Computed values

crystal, symmetry, system, functional, remark, maximum zone-center phonon frequency (no LO-TO splitting) [cm⁻¹], experiment
SnNiPF, P4/mmm, -, DFT (PBE), without LO-TO splitting, 353, -
half-Heusler HfNiSi, -, under uniaxial strain of +2.25% in the [001] direction, optB86b-vdW, without LO-TO splitting, 308, -
Mg5Zn2O7, C2/m, -, MACE-MPA-0+D3(BJ) (machine-learned potential), without LO-TO splitting, 555, -
2H-TaS2, -, -, PBE+D3(BJ), without LO-TO splitting, 400, "highest zone-centre phonon = 400 cm⁻¹ (2H, Raman spectroscopy)"
cubic perovskite CsPbBr3, -, "uniaxial ε_[110] = +3%, ε_⊥ = 0", DFT (r2SCAN), without LO-TO splitting, 87, -
ordered Ta0.5Nb0.5P, "Imm2, No. 44", (001) in-plane biaxial strain of +1%, PET-OMAD-S (machine-learned potential), without LO-TO splitting, 375, -
AgCo3, Pmmm, -, DFT (PBEsol), without LO-TO splitting, 268, -
ZrSn3S8, R-3m, -, DFT (PBE), without LO-TO splitting, 316, -
NaCl-type YAs, -, -, DFT (PBEsol), without LO-TO splitting, 190, -
tetragonal BaTiO3, "P4mm, No. 99", -, PW91, without LO-TO splitting, 544, "highest zone-centre phonon = 519 cm⁻¹ (polycrystal, Raman)"
ordered W0.5Mo0.5Se2, "Pmmn, No. 59", under uniaxial strain of -4.5% in the [001] direction, PET-OMAD-S+D3(BJ) (machine-learned potential), without LO-TO splitting, 353, -
cubic perovskite PbZrO3, -, -, DFT (PBE), without LO-TO splitting, 518, -